{"compound": "tetragonal AlGe2Ta5", "space_group": "I4/mcm", "system": "wavelength: 1240, thickness: 10", "method": "r²SCAN, from the optical spectrum", "ħω_p (Drude) [eV]": 2.47}
{"compound": "trigonal Al2AuInLi2Pd2Ti3", "space_group": "P3m1", "method": "B3LYP", "ΔEf [eV atom⁻¹]": -0.60}
{"compound": "Pb3Y2Si3O12", "space_group": "P63/m", "method": "r2SCAN", "cell volume per atom [Å^3/atom]": 14.0}
{"compound": "rhombohedral CHf6I12", "space_group": "R-3", "method": "r2SCAN", "bulk elastic modulus [GPa]": 10}
{"compound": "rhombohedral O3PbTl", "space_group": "R-3", "method": "r2SCAN", "bulk elastic modulus [GPa]": 113}
{"compound": "tetragonal AsInPd5", "space_group": "P4/mmm", "method": "r2SCAN", "cell volume per atom [Å^3/atom]": 16.2}
{"compound": "CaCr2O7", "space_group": "P21", "method": "r²SCANh", "theoretical electronic band gap [eV]": 3.99}
{"compound": "trigonal As2GaKSeSi3Zn", "space_group": "P3m1", "method": "HSE06", "theoretical electronic band gap [eV]": 0.22}
{"compound": "ScGaO3", "space_group": "R-3", "system": "(01-12) surface", "method": "r2SCAN", "E_surf [J/m^2]": 1.34}
{"compound": "GeSiBr", "space_group": "P-3m1", "method": "rev-vdW-DF2", "cell volume per atom [Å^3/atom]": 26.1}
{"compound": "rhombohedral LiO6ScTi2", "space_group": "R3", "system": "temperature: 300", "method": "r2SCAN", "phonon thermal conductivity κph in the direction where it is highest, from the Boltzmann equation with r2SCAN at room temperature [W m-1 K-1]": 5.81, "lattice contribution to the thermal conductivity at room temperature (directional average, single isotope per element, r2SCAN + BTE) [W m-1 K-1]": 5.54, "four-phonon contribution to the total scattering rate of heat-carrying phonons at room temperature (BTE, r2SCAN) [%]": 8.0, "Λ50 at room temperature (phonon BTE, r2SCAN) [nm]": 31.9, "lattice thermal conductivity along the a axis at room temperature from the Boltzmann transport equation with r2SCAN [W m-1 K-1]": 5.81, "r2SCAN lattice thermal conductivity κL in the b direction at room temperature from the phonon Boltzmann equation [W m-1 K-1]": 5.81}
{"compound": "(110)-oriented tetragonal La2PbSe4 surface", "space_group": "I-42d", "method": "r2SCAN", "E_surf [J/m^2]": 0.55}
{"compound": "Heusler Fe2SnTi", "space_group": "Fm-3m", "method": "r2SCAN", "net spin moment [Bohr magnetons per atom]": 0.00}
{"compound": "tetragonal As4GeSiZn2", "space_group": "I-4", "method": "r2SCAN", "crystal density [g/cm^3]": 5.01, "energy above the convex hull of competing phases [meV per atom]": 0, "crystal binding energy relative to isolated atoms [eV atom⁻¹]": 3.13}
{"compound": "tetragonal LiSTl", "space_group": "P4/nmm", "system": "temperature: 900, bands: hse06, carriers: electrons, doping: 19", "method": "AMSET without the carriers' screening of phonons (r²SCAN's bands fitted to HSE06's, with spin-orbit coupling)", "AMSET-calculated electron mobility μe at 900 K [cm² V⁻¹ s⁻¹]": 9, "AMSET-calculated n-type mobility at 900 K along the axis with the second-highest mobility [cm² V⁻¹ s⁻¹]": 10, "fraction of electron scattering due to polar phonons in the pure crystal at 900 K [%]": 94, "electron POP scattering rate at 900 K (undoped crystal) [per ps]": 508.8, "electron mobility at n = 10¹⁹ cm⁻³ and 900 K (AMSET) [cm² V⁻¹ s⁻¹]": 9, "electron conductivity σn at 900 K (10¹⁹ electrons/cm³, AMSET) [S/cm]": 14}
{"compound": "rhombohedral AsPa2Sb", "space_group": "R-3m", "method": "r²SCAN+rVV10", "modulus of rigidity (G) [GPa]": 50, "elastic modulus (E) [GPa]": 129}
{"compound": "Sr3Ga4Al3Ge16", "space_group": "P-43n", "method": "r2SCAN", "net spin moment [Bohr magnetons per atom]": 0.00}
{"compound": "(100)-oriented half-Heusler BiCoHf surface", "space_group": "F-43m", "system": "no spin", "method": "r²SCAN+rVV10", "remark": "may be polar", "E_surf [J/m^2]": 2.23}
{"compound": "monoclinic Cl2MoO2", "space_group": "C2/m", "method": "r2SCAN", "net spin moment [Bohr magnetons per atom]": 0.00}
{"compound": "(210)-oriented orthorhombic S4Tm3 surface", "space_group": "Pmmm", "method": "r²SCAN+rVV10", "vacuum work function [eV]": 3.30}
{"compound": "tetragonal CaN4", "space_group": "P4/mbm", "method": "r2SCAN", "ΔEf [eV atom⁻¹]": -0.34}
{"compound": "hexagonal CInTiZr", "space_group": "P6_3mc", "system": "spin-orbit: if heavy", "method": "phonons alone in r²SCAN, at 300 K", "r2SCAN electron-phonon resistivity at room temperature, SOC-corrected where applicable [μΩ·cm]": 14.39, "r2SCAN electron mean free path at room temperature, including any spin-orbit correction [nm]": 15.7}
{"compound": "triclinic As2Zn3", "space_group": "P-1", "experimental value": "As2Zn3 (Pn-3m): volume 19.61 Å³/atom (diffraction)", "method": "r2SCAN", "cell volume per atom [Å^3/atom]": 20.3}
{"compound": "La2LuTh4N7", "space_group": "P1", "system": "(1-12) surface", "method": "r2SCAN", "E_surf [J/m^2]": 1.11}
{"compound": "In4As3Se", "space_group": "I-42m", "method": "r²SCAN+rVV10", "bulk elastic modulus [GPa]": 50}
{"compound": "monoclinic Ga3H2O7Sc2", "space_group": "P2/m", "method": "HSE06", "cell volume per atom [Å^3/atom]": 14.1}
{"compound": "orthorhombic GeNiPr", "space_group": "Pnma", "method": "r2SCAN", "phonon-limited resistivity at room temperature along the most conductive direction (r2SCAN) [μΩ·cm]": 98.52}
{"compound": "tetragonal Al9Co2Sr", "space_group": "I4_1/amd", "experimental value": "Al9Co2Sr (P6/mmm): band gap 0 eV (a metal, no gap)", "method": "r2SCAN", "theoretical electronic band gap [eV]": 0.00}
{"compound": "monoclinic Cr3O28Sb4Tm9", "space_group": "P2", "system": "temperature: 300", "method": "r²SCAN+U", "four-phonon scattering fraction for heat-carrying modes at room temperature from the Boltzmann transport equation with r2SCAN+U [%]": 22.9, "phonon mean free path at 50% cumulative lattice thermal conductivity at room temperature (BTE, r2SCAN+U) [nm]": 23.0}
{"compound": "rhombohedral Fe3Ga2", "space_group": "R-3m", "method": "r2SCAN", "net spin moment [Bohr magnetons per atom]": 1.31}
{"compound": "Fe3Ir2TeS12", "space_group": "P21/m", "method": "r2SCAN", "ΔEf [eV atom⁻¹]": -0.40}
{"compound": "trigonal NaPrS3Sn", "space_group": "P3m1", "method": "HSE06", "remark": "4f levels left out", "theoretical direct gap Eg^dir [eV]": 2.58, "theoretical band gap in the presence of spin-orbit coupling [eV]": 1.97}